Crystal  Symmetry  experimental value  Method  Remark  Result
tetragonal Tl4CdI6  P4/mnc, No. 128  a = 9.222, c = 9.603 Å (diffraction)  RPBE  it relaxed far from the starting structure  length of lattice vector a 10.242 Å; c lattice constant 10.502 Å
MgO  Fm-3m  a = 4.2 Å (rock salt, powder XRD)  HSE06+D3  -  length of lattice vector a 4.151 Å